DFT results

We ran HSE06 hybrid DFT on triclinic Zn19Sn(CN2)20 (#1) and found that its calculated band gap is 4.10 eV.

When monoclinic RuAsP (#14) is calculated with HSE06 hybrid DFT, the calculated least direct gap is 1.64 eV and the calculated band gap with spin-orbit coupling is 1.01 eV. Experiment gives RuAsP (phase not stated) an optical gap of 0.8 eV (298 K, approximate, sintered powder, diffuse reflectance).

When the monoclinic Li2LuBiTe4(001) surface (#10) is calculated with r2SCAN+rVV10, the surface energy is 0.34 J/m2.

When a neutral O vacancy defect (VO) in orthorhombic Ba2SrLa2Cu2Ti3O15 (#28) is calculated with r2SCAN+U, the change of the net moment by a vacancy is 0.18 μB.

When rhombohedral Ca6ZnMnZr8O24 (#146) is calculated with r2SCAN meta-GGA, the density is 4.63 g/cm³, the energy above competing phases is 42 meV/atom and the cohesive energy is 6.67 eV/atom.

We ran r2SCAN meta-GGA on a neutral N vacancy defect (VN) in tetragonal Hf26Nb2Mo4C19N13 (#123) and found that its change of the net moment by a vacancy is 0.00 μB.

We ran HSE06 hybrid DFT on tetragonal CuZnGeO4 (#91) and found that its calculated band gap is 3.47 eV.

We ran r2SCAN meta-GGA on orthorhombic Pb2As2O7 (#74) and found that its net magnetic moment is 0.00 μB/atom.

We ran r2SCAN meta-GGA on hexagonal Ta2MnAl3 (#194) and found that its net magnetic moment is 0.00 μB/atom.

We ran GGA-PBEsol on orthorhombic LuB2C2 (#55) and found that its net magnetic moment is 0.00 μB/atom.

We ran the study of a defect (r2SCAN, against HSE06's band edges, with one trapped carrier's self-interaction removed) on a Cl interstitial (Cl_i) in monoclinic CaSi2O5 and found that its defect's formation energy in mid-gap, under the growth that favours it is 5.58 eV and its mid-gap cost of interstitial Cl from its element is 4.38 eV.

When monoclinic BaIr2S4 (#11) is calculated with r2SCAN meta-GGA, the density is 6.84 g/cm³, the energy above competing phases is 31 meV/atom and the cohesive energy is 5.03 eV/atom.

We ran r2SCAN meta-GGA on the monoclinic RbCu2TaS4(001) surface (#12) and found that its surface energy is 0.18 J/m2.

When monoclinic La2Pt6Ga (#12) is calculated with r2SCAN meta-GGA, the density is 14.63 g/cm³, the energy above competing phases is 15 meV/atom, the cohesive energy is 6.01 eV/atom and the states at Fermi level is 0.39 per eV per atom.

We ran GGA-PBEsol on Ti4MoB2HTe (I4/mcm) and found that its density is 6.58 g/cm³ and its states at Fermi level is 0.29 per eV per atom.

We ran r2SCAN meta-GGA on rhombohedral Zr3Sb2N2 (#166) and found that its calculated band gap is 0.00 eV.

When hexagonal AlTe (#194) is calculated with a fit to the RPA's screening (on r2SCAN's bands), the inverse range of the screening is 1.11 Å⁻¹.

When tetragonal Pb2ZrTiO6 (#99) is calculated with r2SCAN meta-GGA, the volume is 13.8 Å³/atom.

When the trigonal TaMoN2(20-21) surface (#156) is calculated with r2SCAN meta-GGA, the surface energy is 2.63 J/m2.

We ran r2SCAN meta-GGA on a neutral O vacancy defect (VO) in tetragonal NaLiBe3O4 (#88) (oxygen-rich environment) and found that its formation energy is 7.35 eV.

We ran r2SCAN meta-GGA on the (110) surface of ThPt12 (Immm) and found that its work function is 5.68 eV.

We ran r2SCAN meta-GGA on triclinic Zr13Pd10Cu3Sn13 (#1) and found that its calculated band gap is 0.00 eV.

When the orthorhombic TiSn2O6(210) surface (#60) is calculated with r2SCAN meta-GGA, the surface energy is 1.44 J/m2.

When the tetragonal Ni3Al2Ge(110) surface (#123) (spin polarisation off) is calculated with r2SCAN meta-GGA, the work function is 4.74 eV.

When triclinic YBiSc2(BO3)4 (#2) is calculated with r2SCAN meta-GGA, the shear modulus is 67 GPa and the Young's modulus is 175 GPa.

We ran r2SCAN+U on triclinic GdFe15InSi15O48 (#1) and found that its formation energy is -2.49 eV/atom.

We ran r2SCAN meta-GGA on the (100) surface of ZrAg3 (I4/mmm) and found that its work function is 4.11 eV.

We ran r2SCAN meta-GGA on the hexagonal AlTaN2(10-10) surface (#194) and found that its work function is 3.92 eV.

When orthorhombic BeF2 (#63) is calculated with r2SCAN meta-GGA, the formation energy is -3.46 eV/atom. As measured, BeF2 (phase not stated) has a formation enthalpy of -1026.8 kJ/mol (298 K).

When monoclinic LiB18N18 (#12) is calculated with r2SCAN+D4, the density is 2.34 g/cm³, the energy above competing phases is 52 meV/atom and the states at Fermi level is 0.15 per eV per atom.

We ran r2SCAN meta-GGA on Heusler Ni2NbSn and found that its volume is 14.5 Å³/atom. Experimentally, it has a volume of 14.74 Å³/atom (diffraction).

When Tm3Ni6Ge2 (Im-3m) is calculated with r2SCAN meta-GGA, the volume is 15.0 Å³/atom.